DFT results

At the PBEsol level, Hf2Rh2Au in P4/mbm shows a cell volume per atom of 17.3 Å³/atom.
According to WC, RbKZrCl6 in I-4 has a cell volume per atom of 29.1 Å³/atom.
According to PET-OMAD-S (machine-learned potential), WSiGe in P3212 has a cell volume per atom of 14.1 Å³/atom.
According to PET-OMat-S (machine-learned potential), Na2Tl3Br5 in C2/m has a cell volume per atom of 34.3 Å³/atom.
According to PBEsol, HfO in P-62m has a cell volume per atom of 12.2 Å³/atom.
According to r2SCAN+D3(BJ), MgWO4 in C2/c has a cell volume per atom of 11.7 Å³/atom. Experimentally, MgWO4 (P2/c) has a volume of 10.98 Å³/atom (diffraction).
At the PET-OMat-S (machine-learned potential) level, Ir2AgPt3Ni2Al8 in Amm2 (remark: doubtful: it relaxed to a cell whose proportions differ from the given one's by over 8%) shows a cell volume per atom of 14.2 Å³/atom.
According to r2SCAN, hexagonal ZrO in P-62m has a cell volume per atom of 12.9 Å³/atom. In experiments on ZrO (Fm-3m), the volume is 12.33 Å³/atom (diffraction).